{"compound": "CsScGeBr6", "space_group": "P312", "system": "+4.5% shear strain between [11-20] and [0001]", "method": "DFT-HSE06", "calculated lowest direct bandgap [eV]": 3.917}
{"compound": "BaSrLuAsO6", "space_group": "F-43m", "method": "AM05", "hole effective mass (harmonic mean over directions) [m_e]": 1.463}
{"compound": "CaNiMnGe2", "space_group": "I-4m2", "method": "PET-OMat-S (machine-learned potential)", "remark": "without LO-TO splitting", "ω_max(Γ) [cm-1]": 268}
{"compound": "LaAuZn3", "space_group": "I4mm", "method": "vdW-DF2", "volume [A^3/atom]": 22.8}
{"compound": "Mg3ZnO4", "space_group": "Cmmm", "system": "at 6 GPa", "method": "DFT (LDA)", "calculated lowest direct bandgap [eV]": 3.707}
{"compound": "Y3RuZn2", "space_group": "P4/mmm", "method": "DFT-PBEsol", "softest optical mode frequency at q = 0 (negative if unstable) [cm-1]": 72.96}
{"compound": "AgRhSe2", "space_group": "R3m", "system": "on the lattice of KRhSe2", "method": "DFT-HSE06", "calculated lowest direct bandgap [eV]": 1.067}
{"compound": "CaNi2Cd", "space_group": "R-3m", "method": "DFT-HSE06", "remark": "without LO-TO splitting", "ω_max(Γ) [cm-1]": 227}
{"compound": "trigonal BaSi2", "space_group": "P-3m1", "method": "PET-OMAD-S (machine-learned potential)", "C44 [GPa]": 49.33, "ν_VRH": 0.234, "speed of sound (longitudinal, polycrystalline) [km s⁻¹]": 4.718, "transverse wave speed cT in a polycrystalline solid [km s⁻¹]": 2.782, "ΘD (elastic) [K]": 315.6, "measured": "BaSi2 (Pnma): longitudinal speed of sound 4.1 km/s (measured sound velocity), Debye temperature 260 K"}
{"compound": "InGaY2N4", "space_group": "R3m", "system": "+3.6% uniaxial strain along [11-20]", "method": "DFT-r2SCAN", "remark": "doubtful", "orientationally averaged electronic relative permittivity εr,∞": 6.931, "n∞ (orientational average)": 2.633}
{"compound": "Rb2Li2TeSe", "space_group": "Imma", "system": "+2% uniaxial strain along [001]", "method": "DFT-r2SCAN", "softest optical mode frequency at q = 0 (negative if unstable) [cm-1]": 55.28, "orientationally averaged electronic relative permittivity εr,∞": 3.918, "n∞ (orientational average)": 1.979}
{"compound": "Nb4Pt", "space_group": "Fmmm", "method": "DFT-PBEsol", "D(E) averaged from about 0.2 eV below to about 0.2 eV above EF [states/eV per atom]": 1.018, "Hill-averaged shear modulus GH [GPa]": 58.80, "E_VRH [GPa]": 160.9, "ν_VRH": 0.368, "speed of sound (longitudinal, polycrystalline) [km s⁻¹]": 5.033, "transverse wave speed cT in a polycrystalline solid [km s⁻¹]": 2.301}
{"compound": "Ca3Sb2S4Te2", "space_group": "R-3m", "method": "rVV10", "incompressibility [GPa]": 43}
{"compound": "MnP-type PtGe", "space_group": "Pnma", "system": "+3% biaxial strain in the (001) plane", "method": "DFT-HSE06", "remark": "without LO-TO splitting", "ω_max(Γ) [cm-1]": 248}
{"compound": "TiZrSSe3", "space_group": "P3m1", "method": "DFT (LDA)", "D(E) averaged from about 0.2 eV below to about 0.2 eV above EF [states/eV per atom]": 0.449}
{"compound": "lithium gallium telluride (LiGaTe2)", "space_group": "P-4m2", "method": "PBEsol+D3(BJ)", "me* [m_e]": 0.17}
{"compound": "AgCu2AlS4", "space_group": "I-42m", "method": "DFT-r2SCAN", "formation energy from the elements [eV/atom]": -0.56}
{"compound": "LiMoOsIn", "space_group": "F-43m", "method": "DFT-PBEsol", "formation energy from the elements [eV/atom]": 0.04}
{"compound": "In7NP3As3", "space_group": "R3m", "method": "DFT-r2SCAN", "formation energy from the elements [eV/atom]": -0.24}
{"compound": "Ti3CoRh2", "space_group": "P4/mmm", "method": "DFT-HSE06", "calculated VBM–CBM gap [eV]": 0.00}
{"compound": "nitrogen dioxide (NO2)", "space_group": "P-1", "system": "at 4 GPa", "method": "r²SCAN+D4", "calculated VBM–CBM gap [eV]": 2.48}
{"compound": "V2Ta", "space_group": "P-3m1", "method": "DFT-r2SCAN", "volume [A^3/atom]": 15.0, "measured": "V2Ta (Fd-3m): volume 15.29 Å³/atom (diffraction)"}
{"compound": "PdAu3N", "space_group": "Pm-3m", "method": "r²SCAN+rVV10", "formation energy from the elements [eV/atom]": 0.60}
{"compound": "TaTi3Au2", "space_group": "Amm2", "method": "MS-PBEl", "calculated VBM–CBM gap [eV]": 0.00}